Simulation summary

crystal	symmetry	experiment	theory	result
trigonal CoGaIO6	P-31c	-	r2SCAN	largest spin moment within a sphere 2.62 μB; mean spin splitting in the top 1 eV of filled states 0.008 eV; mean spin splitting in the bottom 1 eV of empty states 0.006 eV; best other order less best altermagnet 3.8 meV per magnetic atom
monoclinic AuCr3O8	C2/m	-	r2SCAN+U	largest spin moment within a sphere 2.30 μB
monoclinic MnS3Zr	P21/m	-	r2SCAN	largest spin moment within a sphere 4.22 μB
trigonal CrHgIO6	P312	-	r2SCAN	largest spin moment within a sphere 2.33 μB
orthorhombic Ba2FeS5Sb	Pnma	-	r2SCAN+rVV10	largest spin moment within a sphere 3.46 μB; best other order less best altermagnet -7.6 meV per magnetic atom
orthorhombic Cr2MnSi6	C222	-	r2SCAN	largest spin moment within a sphere 1.29 μB
rhombohedral CeCoF6	R-3m	-	r2SCAN+U	largest spin moment within a sphere 2.64 μB
tetragonal AlInMnSe4	I-4	-	r2SCAN+rVV10	largest spin moment within a sphere 4.29 μB
cubic BCo3In	Pm-3m	-	r2SCAN	largest spin moment within a sphere 1.18 μB
orthorhombic As4CoPdSr2	Amm2	-	r2SCAN	largest spin moment within a sphere 1.34 μB
orthorhombic InMoO4Zn	Imma	-	r2SCAN+U	largest spin moment within a sphere 1.76 μB; best other order less best altermagnet -1.6 meV per magnetic atom
rhombohedral FeMnN2	R3m	-	r2SCAN	largest spin moment within a sphere 3.03 μB
LiCoPO4	Pnma	ordered moment = 3.54 μB (for Co, at a low temperature, by neutron diffraction, on a single crystal)	r2SCAN+U	largest spin moment within a sphere 2.62 μB; best other order less best altermagnet -2.8 meV per magnetic atom
Ti3Sb	Pm-3m	-	r2SCAN	largest spin moment within a sphere 0.54 μB
monoclinic Na2NpPbS4	P2/m	-	r2SCAN	largest spin moment within a sphere 2.96 μB
orthorhombic MnMoO4	Cmcm	-	r2SCAN+U	largest spin moment within a sphere 4.18 μB; best other order less best altermagnet -2.8 meV per magnetic atom